formula, space group, system, method, remark, result, observed
CuPt-ordered InGaP2, R3m, +1% biaxial strain in the (10-10) plane, r2SCAN meta-GGA, -, elastic strain energy 2.123 meV per atom; half-trace of the in-plane stress tensor (compression negative) 1.536 GPa, -
trigonal AlB2P3, P3m1, -0.75% [0001] uniaxial strain, GGA-PBEsol, without LO-TO splitting, highest phonon wavenumber at q = 0 (without LO–TO splitting) 761 cm-1, -
tetragonal Ru2IrSi3 (ruthenium iridium silicide), P4/mmm, -, GGA-PBEsol, -, formation energy from the elements -0.6 eV/atom, -
hexagonal Cd3S2Se, P6_3mc, -, r2SCAN meta-GGA, -, mass density 5.013 g cm⁻³; average nearest-neighbor distance 2.564 Å; cell parameter a 4.221 Å; c-axis lattice parameter 20.62 Å; average of the 4 shortest interatomic distances from the Cd site 2.584 Å, -
trigonal ZrPbPtS6 (zirconium lead platinum sulfide), P3m1, -, r2SCAN+rVV10, -, hole effective mass m_h* harmonically averaged over directions 1.923 m0, -
rhombohedral BeZn3STe3, R3m, -, GGA-PBEsol, without LO-TO splitting, highest phonon wavenumber at q = 0 (without LO–TO splitting) 443 cm-1, -
hexagonal Nb-Cu-Ag compound NbCuAg, P6_3/mmc, -, r2SCAN meta-GGA, without LO-TO splitting, highest phonon wavenumber at q = 0 (without LO–TO splitting) 238 cm-1, -
Ga2PN, Pmc21, -, PET-MAD-S 1.6 (machine-learned potential), -, directionally averaged lattice thermal conductivity κ_L at room temperature 56.14 W/(m·K); lattice thermal conductivity (κ_xx + κ_yy + κ_zz)/3 at room temperature with one isotope per element 58.05 W/(m·K), -
trigonal Zr2S (zirconium sulfide), P-3m1, -, r2SCAN meta-GGA, -, ρ_ph(300 K) in the ab plane 42.32 uOhm cm; phonon-limited electrical resistivity ρ_c at room temperature 20.02 uOhm cm; electron-phonon coupling parameter 0.228; mean free path l_e of conduction electrons at room temperature 9.150 nm, -
tetragonal Cs2NiF5 (cesium nickel fluoride), P4/mmm, -1.2% [001] uniaxial strain, HSE06 hybrid DFT, -, cell parameter a 6.476 Å; c-axis lattice parameter 4.077 Å; mass density 4.074 g cm⁻³; average nearest-neighbor distance 2.161 Å; distance from cesium to the closest atom in its first coordination shell 3.103 Å; largest Cs–ligand distance in the first coordination shell 3.238 Å, -
antifluorite dicalcium stannide, -, +1% [001] uniaxial strain, TM, -, mean atomic volume 35 Å³/atom, -
monoclinic AgAl2O3Br, Cm, -, HSE12, -, wavenumber of the lowest-lying optical phonon at the Brillouin zone centre (negative if imaginary) 39.20 cm-1, -
KScO2, P63/mmc, -, r2SCAN+D3(BJ)-ATM, -, formation energy from the elements -3.1 eV/atom, -
trigonal Ti3C2N, P-3m1, at the lattice parameters of Zr3C2N, MACE-MPA-0 (machine-learned potential), -, wavenumber of the lowest-lying optical phonon at the Brillouin zone centre (negative if imaginary) -166.8 cm-1, -
SrCa3N2F2, R-3m, -, PET-MAD-S 1.6 (machine-learned potential), -, transverse elastic wave velocity in the polycrystal 3.659 km s⁻¹; θ_D^el 474.4 K, -
trigonal NbSn3S8 (niobium tin sulfide), P-3m1, -, DFT-LDA, -, density of electronic states g(E) within roughly 0.4 eV on either side of the Fermi level 0.309 states/eV per atom, -
cubic tin diselenide, Pa-3, -, r2SCAN meta-GGA, doubtful, density of electronic states g(E) within roughly 0.4 eV on either side of the Fermi level 0.399 states/eV per atom, -
rhombohedral Al7P3As2Sb2, R3m, at the lattice parameters of Ga7P3As2Sb2, B3LYP, -, "calculated direct gap E_g,dir 1.748 eV", -
hexagonal LiSr2AgSb2 (lithium strontium silver antimonide), P-6m2, -, MACE-MPA-0 (machine-learned potential), -, bulk modulus 38 GPa, -
orthorhombic SrCuO2, -, -1% equibiaxial strain in (010), r2SCAN meta-GGA, without LO-TO splitting, highest phonon wavenumber at q = 0 (without LO–TO splitting) 583 cm-1, "unstrained SrCuO2 (Cmcm): highest zone-centre phonon 580 cm⁻¹ (single crystal, polarized far-infrared reflectivity fit)"
cubic Lu-Pd-Pt-Bi compound Lu4Pd3PtBi4, P-43m, -, GGA-PBEsol, -, polycrystalline shear modulus in the Voigt-Reuss-Hill approximation 42.20 GPa; aggregate Young's modulus Y (VRH) 110.2 GPa; c11 146.2 GPa; c12 69.00 GPa; c44 44.80 GPa; isotropic Poisson ratio (VRH) 0.306, -
monoclinic KRbNa2ZrTe4, P2, -, HSE06 hybrid DFT, -, mass density 3.224 g cm⁻³; average nearest-neighbor distance 3.044 Å; cell parameter a 7.278 Å; lattice constant b 7.244 Å; c-axis lattice parameter 8.025 Å; angle β between the conventional lattice vectors a and c 109.9 °, -
rhombohedral calcium thioaluminate, R-3m, -, MACE-MPA-0+D3(BJ) (machine-learned potential), -, mean atomic volume 22 Å³/atom, -
W3Ge, P4/mmm, on the lattice of V3Ge, HSE06 hybrid DFT, -, calculated bandgap 0.0 eV, -